{"formula": "BaAu3Sb", "sg": "Cmcm", "xc": "r²SCAN+rVV10", "CIELAB lightness L*": 79, "CIELAB a*": -3, "CIE b*": 5, "C*": 6}
{"formula": "YMg9Ag3", "sg": "C2/m", "xc": "r²SCAN", "λ_dip (reflectance) [nm]": 610, "minimum reflectance of the dip [%]": 65}
{"formula": "Sr6AuZn2", "sg": "C2/m", "xc": "r²SCAN", "atomic volume [Å³ per atom]": 37.8}
{"formula": "BaZn12", "sg": "I4/mmm", "xc": "r²SCAN", "C_abs/V of a small sphere in water (400–700 nm) [μm²/μm³]": 7.6, "C_abs/V of a small sphere in water (700–1350 nm) [μm²/μm³]": 2.5}
{"formula": "Li3Mn2PaSe6", "sg": "C2/m", "xc": "r²SCAN", "electron DOS effective mass [mₑ]": 21, "effective density of states at the conduction band edge at 300 K [cm⁻³]": 2.3e+21, "gap to the next-higher conduction band in the same spin channel [eV]": 0.08, "hole effective mass [mₑ]": 0.96, "valence-band density-of-states effective mass [mₑ]": 1.6, "effective density of states in the valence band at 300 K [cm⁻³]": 4.9e+19}
{"formula": "ZnV2O4", "sg": "P1", "xc": "r²SCAN+U", "atomic volume [Å³ per atom]": 10.7, "expt.": "ZnV2O4 (Fd-3m): volume 10.62 Å³/atom (diffraction)"}
{"formula": "LaNiCuAs2", "sg": "I-4m2", "xc": "r²SCAN", "La-site Vzz [×10²¹ V/m²]": 1.65, "EFG asymmetry (La)": 0.00, "absolute value of eQV_zz/h at the lanthanum nucleus [MHz]": 8.22, "max. NQR freq. (La) [MHz]": 1.76, "Ni-site Vzz [×10²¹ V/m²]": 1.40, "EFG asymmetry (Ni)": 0.00}
{"formula": "BaIrSi2", "sg": "R-3m", "xc": "r²SCAN", "Ba 5p PDOS per atom integrated over occupied states": 5.9, "centre of gravity of the occupied Ba 5p states with respect to the Fermi energy [eV]": -13.46, "Ir 5d PDOS per atom integrated over occupied states": 8.2, "centre of gravity of the occupied Ir 5d states with respect to the Fermi energy [eV]": -3.30, "Si 3p PDOS per atom integrated over occupied states": 3.0, "centre of gravity of the occupied Si 3p states with respect to the Fermi energy [eV]": -3.60}
{"formula": "Cs2MgCdBr6", "sg": "R-3m", "xc": "r²SCAN+rVV10", "atomic volume [Å³ per atom]": 32.5}
{"formula": "Sc4IrCu2Ga", "sg": "R-3m", "xc": "r²SCAN", "CIELAB lightness L*": 71, "CIELAB a*": 2, "CIE b*": 2, "C*": 3}
{"formula": "Sc3Zr3MnSb2", "sg": "P-62m", "xc": "r²SCAN", "calculated band gap with SOC [eV]": 0.00}
{"formula": "ZrFeCo2", "sg": "R-3m", "xc": "r²SCAN", "cobalt site moment [Bohr magnetons]": 1.53}
{"formula": "PdP4F12", "sg": "I-43m", "xc": "r²SCAN + spin-orbit coupling", "r²SCAN energy gap with spin-orbit interaction [eV]": 5.06}
{"formula": "YAgBr4", "sg": "C2/m", "xc": "r²SCAN+rVV10", "average Bader charge of Ag [e]": 0.51, "average Bader charge of Y [e]": 2.09, "average Bader charge of Br [e]": -0.65}
{"formula": "double perovskite Sr2DyRuO6", "xc": "HSE", "remark": "4f levels left out", "calculated smallest direct band-gap energy Eg,dir [eV]": 2.55}
{"formula": "CuTi2Se4", "sg": "Fd-3m", "xc": "r²SCAN", "C_abs/V of a small sphere in water (400–700 nm) [μm²/μm³]": 16, "C_abs/V of a small sphere in water (700–1350 nm) [μm²/μm³]": 6.2}